In experiments on VC (Fm-3m), the Poisson's ratio is 0.22 (298 K). According to DFT (PBEsol), B1 vanadium carbide has an elastic constant C44 of 197.9 GPa, a Poisson's ratio (Hill average) of 0.217, a longitudinal speed of sound in a polycrystal of 10.30 km/s, a transverse speed of sound in a polycrystal of 6.197 km/s and an elastic Debye temperature of 989.3 K.
According to DFT (PBEsol), Li2TaNbO6 (R-3, rhombohedral) ((0001) biaxial strain, ε = +2.4%) has a lattice constant a of 5.290 Å, a lattice constant c of 13.50 Å, a density of 5.844 g/cm³, a mean distance to the nearest neighbour of 2.003 Å, a shortest distance from Li to its first shell of neighbours of 2.065 Å and a longest distance from Li to its first shell of neighbours of 2.065 Å.
At the rev-vdW-DF2 level, ordered W0.5Mo0.5S2 (P-6m2, hexagonal) (under uniaxial strain of +2% in the [11-20] direction) shows a lattice constant a of 3.173 Å, a lattice constant c of 12.32 Å, a density of 6.230 g/cm³, a mean distance to the nearest neighbour of 2.407 Å, a shortest distance from S to its first shell of neighbours of 2.404 Å and a longest distance from S to its first shell of neighbours of 2.427 Å.
Measurements on Ga2AlN3 (alloy, P63mc) find a band gap of 4.09 eV (film, photoluminescence peak). According to HSE06@PBE, Ga2AlN3 (P3m1) (+1% biaxial strain in the (0001) plane) has a calculated band gap of 3.4 eV.
Experimentally, NbN (Fm-3m) has a bulk modulus of 348 GPa. At the BLYP level, rock salt niobium nitride shows a bulk modulus of 276 GPa.
At the rev-vdW-DF2 level, In2Te2S (R3m, rhombohedral) shows a volume of 29 Å³/atom.
At the WC level, rock salt magnesium sulfide ((001) biaxial strain, ε∥ = +2%, ε⊥ = 0) shows an electron effective mass of 0.35 m_e.
According to hybrid DFT (HSE06), LiAg2SbI6 (P4/m) has a calculated smallest direct gap of 0.417 eV.
According to LAK, an ultrathin sheet of antimony sulfide (Sb2S3) has an electron affinity of 3.8 eV.
At the DFT (PBEsol) level, Mg2Cd3Zn3O8 (P3m1) (-1.2% biaxial strain in the (11-20) plane) shows a volume of 13 Å³/atom.
At the vdW-DF-C09 level, half-Heusler lithium zinc phosphide (lattice fixed to that of LiZnAs) shows a Poisson's ratio (Hill average) of 0.138, a longitudinal speed of sound in a polycrystal of 5.539 km/s, a transverse speed of sound in a polycrystal of 3.590 km/s and an elastic Debye temperature of 452.2 K.
According to GFN1-xTB (tight binding), FeB3N4 (P-6m2) (remark: without LO-TO splitting) has a highest zone-center phonon of 1479 cm-1.
According to DFT (PBEsol), Be2Mn (P63/mmc, hexagonal) ((0001) biaxial strain, ε = +0.8%) has a strain normal to the (0001) plane of -0.333 %.
According to DFT (PBEsol), RuCoPtSi6 (Imm2, orthorhombic) ((100) biaxial strain, ε = -0.75%) has a density of states within about 0.2 eV of the Fermi level of 0.219 states/eV per atom, an energy relative to the unstrained cell of 1.444 meV/atom and a mean in-plane stress, positive in tension of -2.121 GPa.
At the DFT (PBEsol) level, Au6CdZrSe6 (R3, rhombohedral) ((0001) biaxial strain, ε = +0.75%) shows a volume of 24 Å³/atom.
According to DFT (r2SCAN), ordered GaP0.5As0.5 (Pmn21, orthorhombic) ((001) biaxial strain, ε = -1%) (remark: without LO-TO splitting) has a highest zone-center phonon of 377 cm-1.
According to DFT (PBEsol), CdSnS2 (R-3m, rhombohedral) has a density of 5.623 g/cm³, a mean distance to the nearest neighbour of 2.763 Å, a lattice constant a of 3.975 Å, a lattice constant c of 19.12 Å and a mean distance from the Cd site to its 6 nearest neighbours of 2.731 Å.
At the DFT (PBE) level, FeRhAl2 (Fm-3m) (on the lattice of LiRhAl2) (remark: doubtful) shows a density of states within about 0.2 eV of the Fermi level of 0.708 states/eV per atom, a spin polarisation near the Fermi level of -45.47 % and a largest spin moment on one atom of 0.346 μB.
According to DFT (r2SCAN), ScInGa2S6 (P-3m1) has a density of 3.902 g/cm³, a mean distance to the nearest neighbour of 2.453 Å, a lattice constant a of 3.954 Å, a lattice constant c of 15.45 Å and a mean distance from the S site to its first shell of neighbours of 2.525 Å.
According to PW91, PdNi3 (C2/m, monoclinic) (under uniaxial strain of +2.4% in the [001] direction) has a density of states within about 0.2 eV of the Fermi level of 1.665 states/eV per atom, a spin polarisation near the Fermi level of -78.39 % and a largest spin moment on one atom of 0.764 μB.
At the DFT (PBE) level, cubic sodium selenoantimonate (I-43m, cubic) ((001) biaxial strain, ε = +1.2%) shows a calculated smallest direct gap of 0.974 eV.
At the PBE+U level, germania (GeO2) (C2221, orthorhombic) (remark: doubtful) shows a hole mass (harmonic mean over directions) of 3.810 m_e.
At the DFT (PBEsol) level, Sr2ZrTiO6 (I4/m, tetragonal) ((110) biaxial strain, ε = -3%) shows a lattice constant c of 7.842 Å, a density of 5.563 g/cm³, a mean distance to the nearest neighbour of 2.061 Å, a shortest distance from O to its first shell of neighbours of 1.899 Å, a longest distance from O to its first shell of neighbours of 2.104 Å and a strain normal to the (110) plane of 2.010 %.
At the RPBE level, Bi2ScAlO6 (P-6m2, hexagonal) shows a calculated smallest direct gap of 1.726 eV.
In the lab, BaZrO3 (Pm-3m) shows a smallest direct gap of 4.86 eV (cubic perovskite, UV-visible transmittance). At the DFT (PBE) level, cubic perovskite barium zirconate (initially P4mm) shows a calculated smallest direct gap of 3.375 eV.
Experimentally, InS (Pnnm) has a formation enthalpy of -138.1 kJ/mol (298.15 K). According to DFT (PBE), indium monosulfide (InS) (Pnma, orthorhombic) (remark: doubtful: it includes the strain energy of another functional's geometry) has a formation energy of -0.4 eV/atom.
At the rev-vdW-DF2 level, Cr2Cl3I3 (Amm2) (on the lattice of Ti2Cl3I3) shows a magnetic moment of 0.8 μB/atom.
According to DFT (r2SCAN), Hf2Ti2VN5 (C2/m, monoclinic) ((001) biaxial strain, ε = +1%) has a volume of 10 Å³/atom.
According to DFT (PBEsol), NiAg (R-3m, rhombohedral) (remark: without LO-TO splitting) has a highest zone-center phonon of 249 cm-1.
Experiment gives TaP (I41md) a highest zone-centre phonon of 410.9 cm⁻¹ (non-centrosymmetric body-centred tetragonal (NbAs type), single crystal, 300 K, polarized micro-Raman). At the MACE-MPA-0 (machine-learned potential) level, tantalum phosphide (TaP) (I41md, tetragonal) (remark: without LO-TO splitting) shows a highest zone-center phonon of 335 cm-1.
According to LAK, antiperovskite Fe3PdN has a calculated band gap of 0.0 eV.
At the DFT (r2SCAN) level, Ti2CrMnO6 (P1, triclinic) shows a magnetic moment of 0.1 μB/atom.